When Ba2Au2Sn (Immm) is calculated with r2SCAN, the largest Ba–ligand distance in the first coordination shell is 4.173 Å. When TaNiIr2 (I-4m2) is calculated with MS-B86bl, the V/N is 14.0 Å³/atom. When rhombohedral Ni$_3$Zn$_3$Si (R$\bar{3}$m) is calculated with rev-vdW-DF2, the E$_{form}$ is -0.24 eV/atom. We ran HISS on monoclinic In$_2$ZnGeN$_4$ (Pm) and found that its calculated minimum vertical band gap is 1.857 eV. We ran HSE06 on ZnGeN2 (R-3m) (+1% biaxial strain in the (10-10) plane) and found that its calculated minimum vertical band gap is 2.182 eV. In the lab, unstrained ZnGeN2 (Pna21) shows a band gap of 3.2 eV (powder, diffuse reflectance at room temperature). When zincblende InSb is calculated with r2SCAN, the unit-cell edge length a is 6.556 Å, the ρ is 5.577 g/cm³, the mean NN distance is 2.839 Å, the smallest first-neighbour distance of indium is 2.839 Å and the largest In–ligand distance in the first coordination shell is 2.839 Å. In the lab, it shows a = 6.479 Å (298 K) and a density of 5774 kg/m³ (zincblende, 300 K). We ran HSE06 on orthorhombic InGa$_2$P$_2$Sb (Imm2) (uniaxial [010] strain of -0.75%) (remark: without LO-TO splitting) and found that its maximum zone-center phonon frequency (no LO-TO splitting) is 342 cm-1. We ran HSE06 on trigonal SnTaS$_3$Se (P3m1) and found that its calculated band gap is 0.00 eV. We ran HSE06 on Al2Ni3As (R-3m) and found that its calculated band gap is 0.00 eV. When Mn2 Pb2 Y1 (I4/mmm, #139) is calculated with r2SCAN (remark: not the ground state), the electronic density of states near the Fermi level (within about 0.2 eV) is 0.361 states/eV per atom, the electron spin polarization in an energy window around E$_F$ is -25.44 % and the maximum spin magnetic moment on a single atom is 4.188 Bohr magnetons. We ran PBEsol on Li5AgCu4 (Cmmm) (-1.5% uniaxial strain along [100]) and found that its electronic density of states near the Fermi level (within about 0.2 eV) is 0.313 states/eV per atom. When trigonal GeSi$_4$C$_5$ (P3m1) (constrained to the SnSi$_4$C$_5$ lattice) is calculated with r2SCAN, the mean NN distance is 1.941 Å and the ⟨d⟩ from the Ge site to its 4 NNs is 1.990 Å. When Si5C (I-4m2) (at 10 GPa) is calculated with r2SCAN, the unit-cell edge length a is 3.487 Å, the unit cell dimension c is 15.09 Å, the ρ is 2.760 g/cm³, the mean NN distance is 2.111 Å, the smallest first-neighbour distance of silicon is 1.989 Å and the largest Si–ligand distance in the first coordination shell is 2.248 Å. We ran PBEsol on RbO2Cl (Cmcm) (remark: without LO-TO splitting) and found that its maximum zone-center phonon frequency (no LO-TO splitting) is 803 cm-1. We ran PBEsol on orthorhombic Au$_4$AgSn$_3$ (Pmm2) and found that its V/N is 21.7 Å³/atom. When trigonal LiYS$_2$ (P3m1) is calculated with v2-sregTM, the calculated minimum vertical band gap is 3.350 eV. We ran r2SCAN on FeNi2CuN (P4/mmm) and found that its electronic density of states near the Fermi level (within about 0.4 eV) is 0.785 states/eV per atom, its electron spin polarization in an energy window around E$_F$ is -48.62 %, its frequency of the highest optical mode at Γ in the computed cell is 670.8 cm-1 and its maximum spin magnetic moment on a single atom is 2.695 Bohr magnetons. We ran MACE-MPA-0 (machine-learned potential) on Ag2Ga2SSeTe2 (C2, no. 5) (+0.5% (001) biaxial strain) and found that its energy relative to the unstrained structure is 0.228 meV/atom and its avg. in-plane stress (+ = tension) is 0.266 GPa. When tetragonal In$_5$As$_4$Sb (I$\bar{4}$m2) is calculated with PET-MAD-S 1.6 (machine-learned potential), the lowest optical phonon frequency at Γ (imaginary shown as negative) is 40.00 cm-1. When Ag2Au (I4/mmm) (+2% biaxial strain in the (001) plane) is calculated with r2SCAN, the relative change in the (001) interplanar spacing is -3.265 %. When tetragonal Na$_3$Pd (I4/mmm) is calculated with HSE06, the E$_{form}$ is -0.06 eV/atom. We ran BEEF-vdW on monoclinic Li$_2$SnGeSe$_4$ (Cm) and found that its E$_{form}$ is -0.72 eV/atom. When calcium ferrite-type SrIn$_2$O$_4$ is calculated with MACE-MPA-0 (machine-learned potential) (remark: without LO-TO splitting), the maximum zone-center phonon frequency (no LO-TO splitting) is 563 cm-1. When orthorhombic ZnYAl$_4$ (Immm) is calculated with SG4, the V/N is 18.4 Å³/atom.